PET-OMAD-S (machine-learned potential) gives HgInGa4Se8 (space group P-42m) a G_Hill of 19.86 GPa, a polycrystalline Young's modulus (Hill) of 50.35 GPa, an elastic stiffness c11 of 60.51 GPa, an elastic stiffness c12 of 37.00 GPa, an elastic stiffness c13 of 24.83 GPa and an elastic stiffness c33 of 42.09 GPa.
r²SCAN predicts that Al6NiRh5 (space group Cmmm) has a density of states within about 0.4 eV of the Fermi energy of 0.381 states/eV per atom, a G_Hill of 86.77 GPa, a polycrystalline Young's modulus (Hill) of 228.4 GPa, a Poisson's ratio from the Hill-averaged bulk and shear moduli of 0.316, an aggregate compressional wave velocity VP of 6.423 km s⁻¹ and a S-wave velocity of the polycrystalline material of 3.332 km s⁻¹.
r²SCAN predicts that FeMgPd6 (space group Cmmm) has a volume of 15 Å3/atom.
HSE12 predicts that As2FeHf4Zr2 (space group Amm2) (uniaxial [010] strain of -3%, laterally clamped) has a density of states within about 0.2 eV of the Fermi energy of 0.436 states/eV per atom, an energy relative to the unstrained structure of 13.96 meV per atom and an axial stress under uniaxial loading (tensile positive) of -8.235 GPa.
HSE06 predicts that Cd2HgS4Zn (space group I-42m) has a formation energy of -0.7 eV per atom.
HSE06@PBE predicts that HfNaNbO6Pb (space group F-43m) has a theoretical band gap of 4.5 eV.
SevenNet-0 (machine-learned potential) predicts that CdLi2Sn (space group Fm-3m) (keeping the Li2CdGe lattice) has a G_Hill of 12.50 GPa, a polycrystalline Young's modulus (Hill) of 35.05 GPa, an elastic stiffness c11 of 64.68 GPa, an elastic stiffness c12 of 57.13 GPa, an elastic stiffness c44 of 26.21 GPa and a Poisson's ratio from the Hill-averaged bulk and shear moduli of 0.402.
r²SCAN+rVV10 gives GeSb2Te4 (GST-124) (space group R3m) ([1-100]–[0001] shear strain: +0.75%) a ⟨dNN⟩ of 2.966 Å, a shortest Ge–neighbor distance in the first coordination shell of 2.816 Å and a maximum first-shell bond length around germanium of 2.816 Å.
PBEsol gives MoNi7 (space group Fm-3m) a theoretical band gap of 0.0 eV.
PET-OMAD-S (machine-learned potential) predicts that α-zinc pyrovanadate (P = 1.5 GPa) has a volume of 13 Å3/atom. As measured, Zn2V2O7 (C2/m) at ambient pressure has a volume of 12.71 Å³/atom (diffraction).
TASK predicts that Ba6BiInSb (space group P-6) has a density of states within about 0.2 eV of the Fermi energy of 0.681 states/eV per atom.
LAK predicts that R-diniobium pentoxide ((010) in-plane biaxial strain of +2%) has a direction-averaged hole mass mh (harmonic mean) of 2.005 m₀.
MVS predicts that Cd4HgO5 (space group C2/m) has a density of states within about 0.2 eV of the Fermi energy of 0.197 states/eV per atom.
r²SCAN gives Cu4GeSiTi3 (space group P-6) a density ρ of 6.676 g cm⁻³, a ⟨dNN⟩ of 2.418 Å, a lattice constant a of 6.116 Å, a c-axis length of 3.828 Å and a ⟨d⟩ from the Ti site to its 15 NNs of 2.884 Å.
PBEsol gives Fe7Ni (space group P2/m) (remark: without LO-TO splitting) a highest-frequency Γ mode without LO–TO splitting of 330 cm^-1.
SCAN gives D022 ZrAl3 (space group I4/mmm) a density of states within about 0.2 eV of the Fermi energy of 0.331 states/eV per atom and a mean Fermi velocity ⟨vF⟩ of 6.216 10⁵ m/s.
mBEEF predicts that In2MoN6W (space group R3) has a volume of 12 Å3/atom.
WC gives Ag5Ni3 (space group Cmmm) (nonmagnetic calculation) (remark: doubtful) a density of states within about 0.4 eV of the Fermi energy of 1.313 states/eV per atom.
PBEsol predicts that Al3B2GaN6 (space group P3m1) (P = 2.5 GPa) (remark: doubtful) has a CBM effective mass of 0.70 m₀.
r²SCAN gives Al3NiY3Zn2 (space group P-62m) (uniaxial [0001] strain of -1%) a volume of 19 Å3/atom.
HSE06+D3 gives F2GeH3NOS (space group P-1) (P = 0.5 GPa) a theoretical direct gap Eg,dir of 7.063 eV.
HSE03 predicts that O12Pd2SeSr2Te (space group C2) has a theoretical band gap of 3.2 eV.
MACE-MPA-0 (machine-learned potential) predicts that anatase-type zirconium(IV) oxide (space group I41/amd) has a formation energy of -3.5 eV per atom. As measured, ZrO2 (phase not stated) has a formation enthalpy of -1097.5 kJ/mol, or -3.7915 eV/atom (single crystal, 298.15 K, combustion calorimetry).
PET-OMAD-S (machine-learned potential) gives AlCu4 (space group P213) ((110) in-plane biaxial strain of -2%) a volume of 12 Å3/atom.